| formula | space group | case | functional | remark | result | experimental value |
|---|---|---|---|---|---|---|
| (111) surface of germanium with every outermost atom terminated by a single hydrogen atom | - | etch step (*Ge)SiH2F + H2O(g) → *GeH + SiH2F(OH)(g) (H2O breaking the last Si-Ge back bond), 1.25 nm² surface cell | HSE06-D3(BJ)//r2SCAN+rVV10 | r2SCAN+rVV10 missed its lab check on barriers | barrier height ΔE‡ above the adsorbed pre-reaction complex 1.09 eV; transition-state energy relative to the separated reactants 0.83 eV; reverse barrier height measured from the adsorbed product state 1.63 eV; overall energy barrier (largest increase from any state to a subsequent one, including desorption) 1.09 eV | - |
| Si<sub>2</sub>N<sub>2</sub>O with an amorphous structure | - | reaction Si-O + H2O → Si-OH + H-O of one molecule with one Si-O bond, one bond chosen as representative, 1.61 Å long, coordination 3 O + 1 N at the attacked Si and 2 Si at the leaving O, angle at that O 122° | r2SCAN+rVV10 | a learned potential made the glass; other bonds change too; the attacked bond doesn't fully break | ZPVE contribution to the reaction energy ΔE<sub>r</sub> (w.r.t. the gas-phase reactant and guest-free glass) 0.11 eV | - |
| beta-Ga2O3 | C2/m | interstitial Ga, charge +3, on the Ga site with 6 O at 1.94 to 2.08 Å, atom: Ga with 4 O at 1.81 to 1.89 Å and 1 Ga at 2.58 Å, part of the defect | r2SCAN ΔSCF | such values missed their lab check, which had only other elements | ΔE<sub>B</sub>(Ga 2p) relative to the perfect-crystal Ga site average 1.60 eV; initial-state Ga 2p binding-energy shift with respect to the Ga site average in the pristine crystal 1.76 eV; core-hole screening component of the Ga 2p XPS chemical shift with respect to the mean over gallium sites in the defect-free crystal -0.16 eV | - |
| subsurface interstitial N under the Cu(100) surface | - | 1.7 N atoms/nm², most stable site up to 2.15 Å deep | BEEF-vdW on rescaled rev-vdW-DF2 geometries | the same calculation in rev-vdW-DF2 missed its lab check on pure metals | absorption energy of N relative to NH<sub>3</sub>(g) − 3/2 H<sub>2</sub>(g) (negative = exothermic) 3.25 eV; energy difference ΔE with respect to N at the surface adsorption site 1.60 eV | - |
| gaseous HfCl4(thf) | - | thf: tetrahydrofuran | PBE0-D3(BJ) | - | total dipole moment 6.99 D; HOMO eigenvalue -8.63 eV; theoretical energy difference between the LUMO and the HOMO 7.06 eV; zero-point correction 326.3 kJ mol⁻¹; S⦵(298 K) 507 J/(mol K); harmonic vibrational frequency of the most intense IR band 368 cm^-1 | - |
| single In adatom on a free-standing pristine 1T-HfS<sub>2</sub> monolayer | - | - | HSE06+rVV10 on r2SCAN+rVV10 geometries | the same calculation in r2SCAN+rVV10 missed its lab check | maximum binding energy over all sites, relative to the free atom (positive = bound) 2.21 eV | - |
| free pair of neutral carbon and lutetium atoms | - | lowest-energy state found, with respect to the isolated atoms | scalar-relativistic CCSD(T) | not checked against measurements | potential energy of interaction with the atoms 0.6 Å apart 360.8 eV; potential energy of interaction with the atoms 0.7 Å apart 207.2 eV; potential energy of interaction with the atoms 0.8 Å apart 119.2 eV; potential energy of interaction with the atoms 0.9 Å apart 68.46 eV; potential energy of interaction with the atoms 1 Å apart 39.48 eV; potential energy of interaction with the atoms 1.1 Å apart 22.83 eV | - |
| cubic boron monoarsenide | F-43m, cubic | F<sub>As</sub> center, chemical potentials referenced to the elemental phases | r2SCAN with HSE06 band edges | not checked against measurements | E<sub>form</sub> (E<sub>F</sub> at midgap) 1.38 eV; preferred defect charge q with the electron chemical potential at mid-gap 0.00 e | - |
| copper interstitial in amorphous Ga<sub>2</sub>O<sub>3</sub> | - | charge q = +2, average of all cells | r2SCAN | a learned potential made the glass | Cu Bader charge, initial configuration of migration 1.15 e; M<sub>tot</sub> (initial state of migration) 1 μB; shortest interatomic distance to Cu in the initial state of migration 1.85 angstrom; deformation energy of the glass, initial site of the hop 3.25 eV | - |
| elemental lead(223) | Fm-3m, cubic | vicinal to (111), no surface reconstruction | LDA on rescaled PBEsol geometries | not checked against measurements | E<sub>vac</sub> − E<sub>F</sub> 4.06 eV | Pb (Fm-3m): work function = 4.25 eV |
| vacancy-compensated Y-doped Pca2₁ Hf<sub>0.5</sub>Zr<sub>0.5</sub>O<sub>2</sub>, Y on 6.25% of cation sites and vacancies on 1.56% of O sites | - | Hf<sub>15</sub>Zr<sub>15</sub>Y<sub>2</sub>O<sub>63</sub> SQS (one configuration), (111) film, in-plane strain +3% biaxial, single domain, long axis labelled 1, polarization axis labelled 3 with its sense taken from the fluorite parent | PBEsol | not checked against measurements | stress-form piezoelectric constant (e33) -2.00 C/m2; stress-form piezoelectric constant (e31) -3.51 C/m2; stress-form piezoelectric constant (e32) -2.79 C/m2; stress-form piezoelectric constant (e15) -0.45 C/m2; stress-form piezoelectric constant (e24) 0.82 C/m2 | - |
| α-cristobalite SiO<sub>2</sub>(101) surface with 4.9 single silanols/nm² | - | etch step (*O)3HfF + HCl(g) → (*O)2HfClF···*OH (HCl adding across the Hf-O back bond; Hf in place of the reacting Si atom), 1.63 nm² surface cell | rev-vdW-DF2//r2SCAN+rVV10 | r2SCAN+rVV10 missed its lab check on barriers | transition-state energy relative to the separated reactants -0.20 eV; reverse activation barrier 0.39 eV | - |